| compound | symmetry | functional | remark | result | expt. |
|---|---|---|---|---|---|
| KTbZnO3 | Cmcm | HSE06 | 4f levels left out | computed minimum direct band gap 4.45 eV | - |
| orthorhombic SnAlMnO5 | Pnnm | r2SCAN+U | - | computed minimum direct band gap 2.09 eV | - |
| α-zinc pyrovanadate | - | HSE06 | - | computed minimum direct band gap 4.16 eV | - |
| Ag2CdSiTeS3 | Cm | HSE06 | - | computed minimum direct band gap 1.73 eV | - |
| trigonal In2Mg2Te5 | P-3m1 | HSE06 | - | computed minimum direct band gap 1.15 eV | - |
| tetragonal Hf3SiO8 | I-42m | HSE06 | - | computed minimum direct band gap 6.56 eV; crystal density 9.07 g/cc; energy relative to competing phases 65 meV/atom | - |
| tetragonal La2SrTe4 | I-42d | HSE06 | - | computed minimum direct band gap 1.92 eV; crystal density 6.27 g/cc; energy relative to competing phases 7 meV/atom | - |
| monoclinic MgTeO4 | P2/c | HSE06 | - | computed minimum direct band gap 3.73 eV | - |
| LuInO3 | P63cm | HSE06 | - | computed minimum direct band gap 3.55 eV; computed fundamental gap including spin–orbit effects 3.33 eV | - |
| γ-tritin tetranitride | - | HSE06 | - | computed minimum direct band gap 1.71 eV | band gap 1.6 eV (powder, soft X-ray absorption and emission spectroscopy) |
| Zn3Ti2O7 | Cmc21 | HSE06 | - | computed minimum direct band gap 4.37 eV; crystal density 5.49 g/cc; energy relative to competing phases 86 meV/atom | - |
| orthorhombic Ca2Si | Pnma | HSE06 | - | computed minimum direct band gap 0.55 eV | band gap 0.9 eV (298 K, from conductivity slope or optical absorption edge, not stated which) |
| tetragonal SnBeAg2Te4 | I-42m | HSE06 | - | computed minimum direct band gap 0.30 eV | - |
| orthorhombic Fe2BaOS2 | Pmmn | HSE06 | - | computed minimum direct band gap 2.49 eV | - |
| zinc blende Ge0.5Si0.5 | F-43m | HSE06 | - | computed minimum direct band gap 2.50 eV; crystal density 3.91 g/cc; energy relative to competing phases 18 meV/atom | - |
| orthorhombic calcium scandium oxide (CaSc2O4) | Cmcm | PBE0 | - | computed minimum direct band gap 5.48 eV; crystal density 3.89 g/cc; energy relative to competing phases 17 meV/atom | CaSc2O4 (Pnma): density 3.89 g/cm³ |